Calculated properties

Hf2TeSH2Br2 in Pm / rev-vdW-DF2 / volume: 19.5 Å³/atom
GaAl4BP6 in P3m1 / DFT (PBEsol) / volume: 18.9 Å³/atom
Se8TiZr3 in #44 / r2SCAN meta-GGA / volume: 25.8 Å³/atom
SrZn5Te6 in C2/m / DFT (PBEsol) / volume: 26.1 Å³/atom
Hf2IrMn3 in #166, magnetic moments in a 120° arrangement / DFT (PBEsol) / volume: 14.4 Å³/atom
Sb2Sc in #129 / MACE-MPA-0 (machine-learned potential) / volume: 25.2 Å³/atom
CuPTe3 in #136, -0.75% isotropic strain within the (001) plane / r2SCAN meta-GGA / volume: 27.6 Å³/atom
Al2Zr2TeSe in P4mm, -1% biaxial strain in the (110) plane / revTPSS / volume: 21.4 Å³/atom
As4BaFe2O14 in #15 / DFT (PBEsol) (remark: not the ground state) / volume: 13.6 Å³/atom
Al2NiRu2 in #107, [001] axis strained uniaxially by -2.4% / r2SCAN meta-GGA / volume: 12.7 Å³/atom
Cl2F3GeI in #64, under 0.5 GPa pressure / rVV10 / volume: 22.2 Å³/atom
Ge7Si in P-4m2 / PET-OMAD-S (machine-learned potential) / volume: 22.4 Å³/atom
B20 manganese monosilicide / MACE-MPA-0 (machine-learned potential) / volume: 11.8 Å³/atom; vs observed: volume 11.84 Å³/atom (diffraction)
Hg3SSe2TeZn in #38 / vdW-DF2 / volume: 32.4 Å³/atom
TlSe-type GaInSe2, +3.6% isotropic strain within the (001) plane / HSE06 hybrid DFT / volume: 27.9 Å³/atom
AlCo2Ni in #225, [111] axis strained uniaxially by -0.8% / PET-OMat-S (machine-learned potential) / volume: 11.2 Å³/atom